First-principles data

## cubic gallium(III) phosphide, (110)-oriented surface, 5.8 Å thick film
DFT-PBEsol results
electron affinity χ: 5.07 eV
observed: electron affinity 3.74 eV ((110) face, photoemission ionisation energy less the band gap)

## nickel(II) bromide, Te(Br) defect in a sheet, 1 out of 24
DFT-HSE06 results
remark: doubtful
electron affinity χ: 5.65 eV

## w-BN in P63mc, (11-20) surface, 10.2 Å film
SCAN results
electron affinity χ: 2.44 eV
observed: BN (cubic, F-43m): electron affinity -0.3 eV

## AlIn₄GaSe₆, sheet
DFT-PBEsol results
remark: doubtful
electron affinity χ: 4.43 eV

## α-hafnium nitride chloride, sheet, layer count 1
optB88-vdW results
electron affinity χ: 4.15 eV

## SiGe in P3m1, (11-20) surface, 4.0 Å film, hydrogen-capped
RPBE results
electron affinity χ: 2.69 eV

## wurtzite aluminum arsenide in P6₃mc, No. 186, (11-20)-oriented surface, 10.0 Å thick film
AM05 results
electron affinity χ: 3.72 eV
observed: AlAs (zincblende, F-43m): electron affinity 3.5 eV (298 K)

## GaBSb2 in R3m, (11-20) surface, 8.0 Å film
WC results
electron affinity χ: 4.21 eV

## vacancy-ordered double perovskite rubidium hexachlorotitanate, (111)-oriented surface, 11.8 Å thick film
DFT-PBE results
electron affinity χ: 4.48 eV

## KAg₃Se₂ in C2/m, No. 12, (100)-oriented surface, 15.1 Å thick film
DFT-PBE results
electron affinity χ: 4.04 eV

## GeS in R3m, (11-20) surface, 22.6 Å film
DFT-HSE06 results
electron affinity χ: 3.93 eV
observed: GeS (Pnma): electron affinity 4.11 eV (photoemission ionisation energy minus band gap)

## platinum(IV) sulfide in P-3m1, No. 164, sheet, 2 layers thick
rSCAN results
electron affinity χ: 4.92 eV